Calculated properties

PBEsol+DMFT gives the (0 0 1) Nb4O5 surface [P4_2/nmc] (t_film = 4.8 Å) a largest lasting moment of a d shell in the paramagnet of 0.133 μB, a largest instantaneous moment of a d shell of 1.597 μB and a mass enhancement of the quasiparticles of 1.135.
DFT (PBEsol) predicts that As3NSn2Zn2 [P1] has a volume of 21.5 Å³/atom.
HSE06 hybrid DFT gives the (10-10) surface of ScZr2Zn6 [P6/mmm] (6.4 Å film) (remark: doubtful: it includes the strain energy of another functional's geometry) a surface energy of 1.72 J/m2.
r2SCAN+rVV10 predicts that Al incorporated on the Mg sublattice in Ga2MgNb [P4/mmm] (site fraction 1/8) has a density of states within about 0.4 eV of the Fermi level of 0.482 states/eV per atom.
SOGGA predicts that Cu2ZnSnS4 [Pmn21] (remark: doubtful: it includes the strain energy of another functional's geometry) has an energy of formation of -0.45 eV/atom. When Cu2ZnSnS4 (I-4) is measured, the formation enthalpy is -468 kJ/mol (at 298 K, by reaction calorimetry from simple sulphides).
r2SCAN+rVV10 gives WTe2 [Pmn21] (remark: doubtful: it includes the strain energy of another functional's geometry) an energy of formation of -0.11 eV/atom. Experimentally, it has a formation enthalpy of -38 kJ/mol (single crystal, 298.15 K, fluorine combustion calorimetry).
r2SCAN meta-GGA gives a neutral missing Al atom (site 3 of 3) in Al4MgPd3Y2 [P-4m2] (30-atom supercell, elemental reference states) a defect formation energy of 0.66 eV.
rVV10 gives Pt2Se8SnV [C2/m] (remark: doubtful: differences from other cells or methods may come from unequal k-meshes, smearings or other settings) a spin polarisation near the Fermi level of 45.82 %.
r2SCAN meta-GGA predicts that the (10-10) Mn4NbZr surface [P-3m1] (t_film = 4.2 Å) has a surface energy of 2.02 J/m2.
PET-MAD-S 1.6 (machine-learned potential) predicts that GePtSr [P2_13] has an energy of formation of -0.99 eV/atom.
GAM predicts that Ge incorporated on the Al sublattice in AlPtZn2 [P6_3/mmc] (site fraction 1/8) has a substitution energy of 0.10 eV.
HSE06 hybrid DFT gives the (1 1 0) CrMo8 surface [I4/mmm] (t_film = 13.1 Å) a calculated band gap of 0.00 eV.
optPBE-vdW gives a neutral missing Ti atom in ordered Zr0.5Ti0.5MoSi2 [Pmm2] (cell size N_atoms = 32) a density of states within about 0.4 eV of the Fermi level of 0.697 states/eV per atom.
r2SCAN+rVV10 gives Ba3RaTe4 [Pm-3m] a hole mass (harmonic mean over directions) of 0.415 m_e and an energy of mixing from RaTe and BaTe in the Fm-3m structure of 5.675 meV/atom.
HISS predicts that the (1 1 0) CoRuSc2 surface [P4/mmm] (t_film = 11.1 Å) has a calculated band gap of 0.00 eV.
DFT (PBEsol) predicts that B3O15P3PbSr2 [C2] has a calculated band gap of 4.95 eV.
SevenNet-0 (machine-learned potential) predicts that Sn incorporated on the Si sublattice in RhSiV6 [Pm-3] (site fraction 1/4) has a substitution energy of 1.27 eV.
DFT-LDA predicts that the (001) surface of PuPt [Cmcm] (8.5 Å film) has a net moment of 2.69 μB/atom.
DFT (PBEsol) predicts that ordered Si4Sn0.5Ge2.5C [Fmm2] has a calculated band gap of 0.00 eV.
DFT-LDA predicts that a neutral missing P atom (site 3 of 4) in AlGa5P6 [Pmm2] (24-atom supercell, elemental reference states) (remark: doubtful: it includes the strain energy of another functional's geometry) has a defect formation energy of 3.64 eV.
HSE06 hybrid DFT predicts that Al3InN3P [Pm] has a calculated widest gap near the Fermi level of 0.716 eV and a calculated gap between filled and empty levels of 0.716 eV.
TPSS gives CsK5S6 [Amm2] a mean electron mass of 0.53 m_e.
vdW-DF2 gives C3Si7Sn2 [Cm] (remark: doubtful: it includes the strain energy of another functional's geometry) an energy of formation of 0.52 eV/atom.
GAM gives the (110) surface of HgGeSb2 [I-42d] (4.5 Å film) an electron affinity of 4.21 eV.
r2SCAN+D4 gives Cu3O4Sr [Cmmm] a largest spin moment on one atom of 0.573 μB.
DFT (PBEsol) gives the (110) surface of Sr5Ca2 [C2/m] (10.6 Å film) a work function of 2.62 eV.
DFT (PBEsol) gives the (10-10) AlMgY surface [P6_3/mmc] (t_film = 13.1 Å) a work function of 3.58 eV.
optB88-vdW predicts that the (1 0 0) CaGa3Ir surface [I4mm] (t_film = 6.3 Å) has a density of states within about 0.2 eV of the Fermi level of 0.514 states/eV per atom.
r2SCAN meta-GGA gives Pt substituting for Ni (12-fold site) in ZrNi5Si [P4/mmm] (1 in 20) a lattice constant a of 3.738 Å, a lattice constant c of 6.384 Å, a mean distance from the doped site to its 12 nearest neighbours of 2.676 Å and a change in volume per atom of 1.563 %.
DFT (PBEsol) gives ordered CaRhSi0.5Ge0.5N [P2_1/m] a volume of 15.8 Å³/atom.
r2SCAN meta-GGA predicts that a neutral missing Ba atom in Ba4LiO12Ta3 [Im-3m] (40-atom supercell, elemental reference states) has a defect formation energy of 9.68 eV.
vdW-DF-cx gives L12 Pt3Zr [Pm-3m] (remark: doubtful: it includes the strain energy of another functional's geometry) an energy of formation of -1.06 eV/atom. Measurements on Pt3Zr (P63/mmc) find a formation enthalpy of -552 kJ/mol, or -1.43 eV/atom (298 K).